Calculated properties

HfNbO4 (Pc, no. 7) | DFT-PBEsol | density 8.457 g/cm³ | mean distance to the nearest neighbour 2.054 Å | lattice constant a 5.043 Å | lattice constant b 5.089 Å | lattice constant c 5.244 Å | β of the conventional cell 101.9 °
Zn4As2S (P3m1, no. 156) | DFT-HSE06 | calculated band gap 0.00 eV
MnS (I-4m2), +2% biaxial strain in the (001) plane | DFT-PBE | volume 20.9 Å³ per atom [experiment: unstrained MnS (F-43m): volume = 21.95 Å³/atom (diffraction)]
Ge3S2Te (P-3m1, no. 164) | PET-MAD-S 1.6 (machine-learned potential) | lowest optical phonon at the zone centre (negative if imaginary) -138.7 cm⁻¹